{"compound": "beta-MoSi2", "expt.": "MoSi2 (I4/mmm): volume 13.42 Å³/atom (diffraction)", "method": "AM05", "V/N [A^3/atom]": 13}
{"compound": "ordered Mg0.5Zn0.5Se", "space_group": "P-4m2", "system": "pressure: 6 GPa", "method": "LAK", "V/N [A^3/atom]": 23}
{"compound": "NbTi5CN5", "space_group": "P3m1", "method": "GFN1-xTB (tight binding)", "V/N [A^3/atom]": 9}
{"compound": "InAuZr", "space_group": "P63mc", "method": "vdW-DF3-opt2", "V/N [A^3/atom]": 21}